Calculated properties

Task: estimate the r2SCAN+rVV10 result for a neutral Co vacancy defect (v_Co) (site 1 of 3) in MnCo5Al4 (P4/mmm) (40-atom supercell, referenced to the pure elements).
Answer: formation enthalpy 1.50 eV

Task: estimate the DFT-PBEsol result for Na on the Sb site (Na_Sb) in SnSb2Te4 (R-3m) (1/8 substitution).
Answer: computed width of the largest electronic gap close to E_F 0.366 eV and computed HOMO-LUMO gap 0.000 eV

Task: estimate the r2SCAN+D3(BJ) result for Zr3VTe8 (R-3m) (remark: doubtful: the cells may be in different spin or electronic states, so their differences needn't come from the stated change).
Answer: magnetization M 0.14 μB/atom

Task: estimate the DFT-HSE06 result for W3Ta2MoAl2 (Pm).
Answer: average volume per atom 15.8 Å³ per atom

Q: What does DFT-r2SCAN give for Sr2Ca2Mg (I4/mmm) (remark: doubtful: it includes the strain energy of another functional's geometry)?
A: The formation energy per atom is 0.00 eV per atom.

Task: estimate the DFT-r2SCAN result for Sb on the S site (Sb_S) (site 1 of 3) in SrPS3 (P21/c) (1/24 substitution).
Answer: cell spin magnetic moment 1 Bohr magnetons and largest single-site spin moment (m_max) 0.282 Bohr magnetons

Task: estimate the PET-OMAD-S (machine-learned potential) result for La3Pt4ZnCd3 (Cm).
Answer: bulk modulus B_0 90 GPa

Measurements on MgCu2O3 (Pmmn) find a volume of 9.94 Å³/atom (diffraction).
Task: estimate the DFT-PBEsol result for güggenite (MgCu2O3).
Answer: average volume per atom 10.0 Å³ per atom

Task: estimate the DFT-r2SCAN result for Sr2CaPt4Ga3 (C222).
Answer: electronic density of states near the Fermi level (within about 0.4 eV) 0.445 states/eV per atom

Task: estimate the DFT-HSE06 result for SnSiGe4C2 (Pm).
Answer: computed energy gap 0.00 eV

Q: What does optB86b-vdW+U+SOC give for TmVO4 (I41/a)?
A: The magnetization M is 0.29 μB/atom.

Task: estimate the PET-MAD-S 1.6 (machine-learned potential) result for Cu4Sn3SiP8 (C2).
Answer: bulk modulus B_0 79 GPa

Task: estimate the DFT-r2SCAN result for InGa3As3Sb (P3m1).
Answer: a-axis length 8.320 Å and cell parameter along the c axis 13.74 Å

Task: estimate the PET-OMat-S (machine-learned potential) result for Ca3Al2Ge4 (C2/m).
Answer: bulk modulus B_0 48 GPa

Q: What does vdW-DF3-opt1 give for a (11-20)-oriented film of NbInS2 (slab thickness of about 8 Å)?
A: The electron work function is 4.26 eV.

Q: What does EV93 give for Ti3Mn8Al (P3m1)?
A: The electronic density of states near the Fermi level (within about 0.4 eV) is 1.137 states/eV per atom.

Task: estimate the DFT-HSE06 result for a (110)-oriented Y2HfN3 surface (I4/mmm) (9.5 Å thick film) (remark: doubtful: it includes the strain energy of another functional's geometry).
Answer: surface energy γ 1.10 J/m2

Task: estimate the DFT-r2SCAN result for Ta on the Al site (Ta_Al) in Ti4AlN3 MAX phase (with 12.5% tantalum).
Answer: a-axis length 2.976 Å, cell parameter along the c axis 23.56 Å, average nearest-neighbor distance at the 12-coordinate dopant site 2.922 Å and change in average atomic volume 0.397 %

Task: estimate the r2SCAN+rVV10 result for Nb2Co5Ir (I4/mmm).
Answer: electronic density of states near the Fermi level (within about 0.4 eV) 0.779 states/eV per atom and energy of mixing ΔE_mix (reference states: NbIr3 and NbCo3, both in space group Pm-3m) 15.33 meV/atom

Task: estimate the DFT-PBEsol result for Ca substituting for Cr in C40 CrSi2 (P6222) (1 in 9) (remark: doubtful).
Answer: cell spin magnetic moment 0.221 Bohr magnetons and largest single-site spin moment (m_max) 0.051 Bohr magnetons

Q: What does DFT (LDA) give for a neutral Sb vacancy defect (v_Sb) (site 1 of 2) in In3NPSb (Cm) (36 atoms per supercell)?
A: The electronic density of states near the Fermi level (within about 0.4 eV) is 0.128 states/eV per atom.

Task: estimate the DFT-r2SCAN result for CaZn6Ge2 (P4/mmm).
Answer: electronic density of states near the Fermi level (within about 0.4 eV) 0.234 states/eV per atom

Task: estimate the TM result for Ba4Sr2N3H3 (C2/m) (remark: doubtful).
Answer: average electron effective mass 0.39 m0

Q: What does DFT-r2SCAN give for a (11-20)-oriented Y2SiSe surface (R-3m) (10.1 Å thick film)?
A: The electronic density of states near the Fermi level (within about 0.2 eV) is 0.517 states/eV per atom.